With r²SCAN, we obtain for N$_\text{S}$ (site 2 of 2) in Cd8 S2 Se5 Te1 (Cm) (1-in-4 replacement) a cell parameter a of 29.18 angstrom, a b of 4.211 angstrom, a lattice parameter c of 7.492 angstrom, a mean dopant–neighbour distance over the 4 closest atoms of 2.183 angstrom and an atomic volume change ΔΩ/Ω$_{0}$ of -3.112 %.
With r2SCAN+rVV10, we obtain for an ultrathin sheet of I6 Li2 Pd1 a conduction band minimum below the vacuum level of 5.50 eV.
Calculations on the (11-20) facet of Al1 B1 In1 P3 (P3m1) (3.7 Å thick) with LDA yield a calculated minimum direct band gap of 1.504 eV.
Calculations on As1 Cu1 In2 S2 (I-4m2) with PBEsol yield a calculated ε(lowest unoccupied) − ε(highest occupied) of 0.000 eV.
Calculations on neutral Ca$_\text{i}$ in Ca1 Fe1 O6 Te1 (P312) (27-atom supercell, elemental reference states) with LAK (remark: doubtful: it includes the strain energy of another functional's geometry) yield a formation enthalpy of -6.01 eV.
Calculations on the (10-10) facet of F6 Na2 Th1 (P321) (20.7 Å thick) with r2SCAN+SOC yield an ionisation energy of 8.19 eV.
Calculations on H2 I4 K1 Rb1 (I422) with GW (G0W0 from PBE) yield a calculated bandgap of 5.56 eV.
Calculations on Al1 Ga6 In1 P8 (P1) with HSE06 yield a calculated maximum gap around the Fermi energy of 1.316 eV and a calculated ε(lowest unoccupied) − ε(highest occupied) of 1.316 eV.
Calculations on Ag1 F2 H4 Sb1 (I4/mmm) with rSCAN yield a DOS near E$_{F}$ (about ±0.4 eV) of 0.076 states/eV per atom.
With PET-MAD-S 1.6 (machine-learned potential), we obtain for Cd4 Se5 Te1 Zn2 (Cm) a B$_{0}$ of 49 GPa.
With HSE12s+SOC, we obtain for the (1 1 0) facet of anti-PbCl2-type Rb$_{2}$Te (9.4 Å thick) a conduction band minimum below the vacuum level of 1.36 eV. Measurements on Rb2Te (phase not stated) find an electron affinity of 0.5 eV.
With r²SCAN, we obtain for O$_\text{C}$ in Al1 C1 N1 Nb1 (P3m1) (1-in-9 replacement) a cell parameter a of 3.228 angstrom, a lattice parameter c of 5.506 angstrom, a mean dopant–neighbour distance over the 4 closest atoms of 2.047 angstrom and an atomic volume change ΔΩ/Ω$_{0}$ of -0.997 %.
Calculations on Mn8Os2SiGe (C2/m) with SevenNet-0 (machine-learned potential) yield a B$_{0}$ of 243 GPa.
Calculations on a thin film exposing the (100) face of Au4 Cu5 Zn1 (ca. 13 Å thick, in the ordered crystal's own setting) with PBEsol yield a WF of 4.79 eV.
Calculations on Sn$_\text{In}$ (site 2 of 2) in As1 In2 P1 (Pmc2$_{1}$) (1-in-16 replacement) with HSE06 yield a calculated maximum gap around the Fermi energy of 0.699 eV and a calculated ε(lowest unoccupied) − ε(highest occupied) of 0.000 eV.
Calculations on Ru$_\text{Rh}$ in Hf1 Ir1 Rh1 Sc1 (F-43m) (1-in-8 replacement) with r2SCAN+rVV10 yield a ΔE$_{sub}$ of 0.32 eV.
With r²SCAN, we obtain for a neutral Cs vacancy in CsRbLi2Se2 (P4mm) (48-atom cell) an average outward displacement of the defect's nearest neighbors of -0.084 angstrom and a maximum host-atom displacement Δr$_{max}$ of 0.195 angstrom.
Calculations on B2 Sc2 Ta1 (C2/c) with PBEsol yield a transverse elastic wave velocity in the polycrystal of 2.988 km/s and an elastic Debye temperature θ$_{D}$ of 394.9 K.
With LDA, we obtain for CrMn2Ni5 (I4/mmm) (remark: doubtful) a net spin moment of 0.58 μB/atom.
Calculations on Fe3 S4 (P6$_{3}$/m) with HSE12 yield a net spin moment of 2.00 μB/atom. Experimentally, Fe3 S4 (Fd-3m) has a saturation moment per atom of 0.4843 μB (powder, 10 K, magnetometry).
With HSE06, we obtain for CuAgB2C8N8 (F-43m) a volume per atom of 17.7 A^3/atom.
With PBEsol, we obtain for a neutral Cu vacancy in Li2CuAs (P-3m1) (32-atom cell, from the pure elements) a formation enthalpy of 0.33 eV.
Calculations on Se$_\text{Cu}$ in chalcopyrite CuAlS$_{2}$ (I-42d) (1-in-8 replacement) with r2SCAN+SOC (remark: doubtful: it includes the strain energy of another functional's geometry) yield a ΔE$_{sub}$ of 3.01 eV.
Calculations on CsGaSe2 (C2/c) with r²SCAN yield a m$_{h}$* (harmonic average over directions) of 1.538 mₑ.